monoclinic BiSbTe3 in No. 8
functional: PBE+D3(BJ)
average volume per atom: 31.6 Å3/atom

orthorhombic ZnGeO2 in No. 36, pressurized to 3 GPa
functional: rev-vdW-DF2
average volume per atom: 11.5 Å3/atom

HfZrO4 in I41/a
functional: SevenNet-0+D3(BJ) (machine-learned potential)
average volume per atom: 11.3 Å3/atom

MgLu2O4 in I4/mmm
functional: MACE-MPA-0 (machine-learned potential)
average volume per atom: 11.5 Å3/atom

orthorhombic PbHg2ZnTe4 in No. 25, -0.5% biaxial strain parallel to (001)
functional: DFT (PBE)
average volume per atom: 37.9 Å3/atom

tetragonal Ir2RhNiAl4 in No. 99, +1.5% biaxial strain parallel to (001)
functional: DFT (PBE)
average volume per atom: 13.4 Å3/atom

trigonal WMoN2 in No. 156, -1.6% biaxial strain parallel to (0001)
functional: r2SCAN meta-GGA
average volume per atom: 9.9 Å3/atom

HfZrVN3 in P3m1, -2.4% biaxial strain in the (0001) plane
functional: DFT (PBEsol)
remark: doubtful
average volume per atom: 10.3 Å3/atom

monoclinic InGaS2 in No. 6
functional: PET-MAD-S 1.6+D3(BJ) (machine-learned potential)
average volume per atom: 23.6 Å3/atom

tetragonal InVO4 in No. 88
functional: DFT (PBEsol)
average volume per atom: 10.9 Å3/atom
experimental value: InVO4 (Cmcm): volume 13.53 Å³/atom (diffraction)

tetragonal Cs2AuBiI6 in No. 123
functional: r2SCAN meta-GGA
average volume per atom: 45.1 Å3/atom

rhombohedral Li4AuCuSb2 in No. 160, +3% biaxial strain parallel to (0001)
functional: PET-OMat-S (machine-learned potential)
average volume per atom: 17.8 Å3/atom

WMo3 in P2/m, -3% biaxial strain in the (001) plane
functional: EAM (force field)
average volume per atom: 15.2 Å3/atom

monoclinic PtPdSi2 in No. 4
functional: DFT (PBEsol)
remark: doubtful: it relaxed to a cell whose proportions differ from the given one's by over 8%
average volume per atom: 14.7 Å3/atom

AgAuSn in I4/mmm
functional: DFT (PBEsol)
average volume per atom: 19.7 Å3/atom

monoclinic GeSiO4 in No. 5
functional: DFT (PBE)
average volume per atom: 16.1 Å3/atom